Calculated properties

At the r2SCAN meta-GGA level, PdHf8Sb4Te8 [R-3m] shows an incompressibility of 53 GPa.

At the r2SCAN+U level, pyrochlore Ca2Sb2O7 shows an incompressibility of 164 GPa. In the lab, Ca2Sb2O7 (Imma) shows a bulk modulus of 154.6 GPa (295 K, high-pressure X-ray diffraction to 9.23 GPa).

At the r2SCAN meta-GGA level, Sc4MgCu4Zn [No. 83] shows an incompressibility of 82 GPa.

According to r2SCAN meta-GGA, Mn2Ni5Al [P4/mmm] has an incompressibility of 175 GPa.